First-principles data

MACE-MPA-0 (machine-learned potential) run on Tl2Ga2SeTe3 (Cmcm) finished: E_form = -0.44 eV per atom
WC run on chalcopyrite BeSiAs2 (I-42d) (remark: doubtful: it includes the strain energy of another functional's geometry) finished: E_form = -0.21 eV per atom
SevenNet-0 (machine-learned potential) run on palladium titanium molybdenum sulfide (PdTiMoS6) (Cm) (remark: doubtful: it includes the strain energy of another functional's geometry) finished: E_form = -0.68 eV per atom
LAK run on NaNCO (R3m) (remark: doubtful: it includes the strain energy of another functional's geometry) finished: E_form = -1.13 eV per atom [measured: formation enthalpy -405 kJ/mol (298.15 K, critically evaluated thermochemical data)]
DFT-r2SCAN run on intermetallic Zr4Ni3PdSn4 (P-43m) finished: E_form = -0.78 eV per atom
DFT-PBEsol run on Pb2STe (R-3m) finished: E_form = -0.44 eV per atom
MACE-MPA-0 (machine-learned potential) run on BaSrZrTiO6 (Pmmm) finished: E_form = -3.29 eV per atom
DFT-PBEsol run on manganese aluminum arsenide (Mn2AlAs) (P21) (remark: doubtful: it includes the strain energy of another functional's geometry) finished: E_form = -0.19 eV per atom